crystal & space group & case & functional & V/N [Å³/atom] & expt. \\
\hline
InGaSeS & Pm & - & r2SCAN+SOC & 30.0 & - \\
SeO2 & P212121, no. 19 & - & PBEsol & 14.8 & SeO2 (P42/mbc): volume 14.65 Å³/atom (173 K, diffraction) \\
Sn2AgMgSr & I-4m2, no. 119 & - & r2SCAN+D3(BJ) & 26.0 & - \\
ordered Mn3In0.5Ga0.5C & Fm-3m, no. 225 & under uniaxial strain of -2% in the [001] direction & PET-OMat-S (machine-learned potential) & 11.4 & - \\
Ti3PtZn2 & P4mm & - & HSE03 & 15.6 & - \\
Cu2GeSeTe2 & Cmc21, no. 36 & - & PBEsol & 24.5 & - \\
MgYAlGe2 & P3m1 & - & PBEsol & 21.3 & - \\
SnBaN2 & I-42d, no. 122 & - & PBEsol & 18.2 & - \\
ZrS2 & P63mc, no. 186 & under uniaxial strain of +2.4% in the [0001] direction & HSE06+D3 & 24.0 & - \\
Al5P3As2 & C2 & - & AM05 & 21.5 & - \\
zincblende HgS & - & - & PET-OMAD-S (machine-learned potential) & 25.3 & volume 25.05 Å³/atom (diffraction) \\
ordered GaAs0.25P0.75 & Amm2, no. 38 & - & HSE06 & 22.2 & - \\